## TiTaAu in P4/nmm
r2SCAN results
theoretical energy band gap: 0.00 eV

## Ba2AuSb in No. 225
HISS+SOC results
remark: without LO-TO splitting
highest phonon wavenumber at q = 0 (without LO–TO splitting): 97 1/cm

## Cu2InAlSe3S in No. 1
SevenNet-0 (machine-learned potential) results
remark: without LO-TO splitting
highest phonon wavenumber at q = 0 (without LO–TO splitting): 372 1/cm

## Pb2GaNbO6 in No. 123
r2SCAN results
theoretical direct band gap: 1.527 eV

## Ba2PdSe in R-3m
mTASK results
average electron effective mass: 0.40 m0

## Sn2GeS5Se in No. 156
rVV10 results
E_f: -0.36 eV per atom

## Ta2P3 in No. 187
r2SCAN results
theoretical energy band gap: 0.00 eV

## MgNbCu4 in No. 216
PET-MAD-S 1.6 (machine-learned potential) results
bulk modulus: 139 GPa

## Ag2CdGeS4 in No. 82
PBEsol results
wavenumber of the lowest-lying optical phonon at the Brillouin zone centre (negative if imaginary): 28.12 1/cm

## In6N2PAs3 in No. 156
HSE06 results
theoretical energy band gap: 0.00 eV

## SrVF6 in No. 166, +2% biaxial strain in the (11-20) plane
LDA+U results
highest spin magnetic moment among all atomic sites: 0.940 μ_B

## Ti3Au in No. 123, on the lattice of Ti3Cu
r2SCAN results
wavenumber of the lowest-lying optical phonon at the Brillouin zone centre (negative if imaginary): 116.7 1/cm

## SiSn in P63mc, -1% biaxial strain in the (0001) plane
PET-OMAD-S (machine-learned potential) results
remark: without LO-TO splitting
highest phonon wavenumber at q = 0 (without LO–TO splitting): 346 1/cm

## AlGeP in No. 156
WC results
theoretical energy band gap: 0.64 eV

## c-Zr3N4 in I-43d, -1% biaxial strain in the (001) plane
Hartree-Fock results
volume: 11.6 A^3/atom
experimental value: unstrained Zr3N4 (I-43d): volume = 10.94 Å³/atom (diffraction)

## AgNi2AlO4 in No. 121, -1.2% biaxial strain in the (110) plane
PBEsol results
remark: doubtful: the cells may differ in a second way, such as a distortion that only some of them made, so their differences needn't come from the stated change; without LO-TO splitting
highest phonon wavenumber at q = 0 (without LO–TO splitting): 716 1/cm

## Eu3InO in Pm-3m
SevenNet-0 (machine-learned potential) results
E_f: -1.43 eV per atom

## Cu2TlAlOSe3 in No. 1
PBEsol results
volume: 20.0 A^3/atom

## Au3Si in No. 194
r2SCAN+SOC results
E_f: 0.21 eV per atom

## TmBi2O4Br in No. 123, +1.5% biaxial strain in the (001) plane
PBEsol results
ε_zz (z normal to the (001) plane): -1.219 %

## Ag4AuSn in No. 5
r2SCAN results
wavenumber of the lowest-lying optical phonon at the Brillouin zone centre (negative if imaginary): 53.04 1/cm

## ZrTiNbN3 in No. 156
vdW-DF3-opt1 results
DOS within ~0.2 eV of E_F: 0.408 states/eV per atom

## Zr3SeS2 in R32
PET-OMAD-S (machine-learned potential) results
E_f: -1.68 eV per atom

## Zn7Se6Te in No. 160
HSE06 results
E_f: -0.82 eV per atom

## LuCuOS in No. 67
AM05 results
average electron effective mass: 0.58 m0

## Rb6Au4BrCl in No. 139
PBEsol results
directionally averaged hole effective mass (harmonic mean): 0.269 m0
arithmetic mean of the Voigt and Reuss shear moduli: 9.44 GPa
Hill-averaged Young's modulus: 23.86 GPa
elastic stiffness constant C11: 29.28 GPa
elastic stiffness constant C12: 9.39 GPa

## SnTe in Pnma, at 3 GPa
rev-vdW-DF2 results
volume: 29.3 A^3/atom
experimental value: SnTe (Fm-3m) at ambient pressure: volume = 31.11 Å³/atom (diffraction)

## Sn2Ge2SSe3 in No. 160, +1.5% uniaxial strain along [11-20], other dimensions held
HSE06 results
theoretical energy band gap: 0.47 eV

## NiTe2 in No. 58
r2SCAN results
density: 7.628 g cm⁻³
mean distance to the closest neighbouring atom: 2.609 Å
a-axis lattice constant: 5.358 Å
unit-cell edge length b: 6.500 Å
c-axis length: 3.924 Å
mean Te-site bond distance (CN = 4): 2.714 Å
experimental value: NiTe2 (melonite, P-3m1): density = 7.35 g/cm³ (specific gravity of mineral)

## Sr2Ru4Si2AsP in No. 38
LAK results
E_f: -0.80 eV per atom

## TaMn2S6 in No. 12
r2SCAN+rVV10 results
E_f: -1.00 eV per atom

## BaZrN2 in No. 129, at 16 GPa
r2SCAN results
wavenumber of the lowest-lying optical phonon at the Brillouin zone centre (negative if imaginary): 86.23 1/cm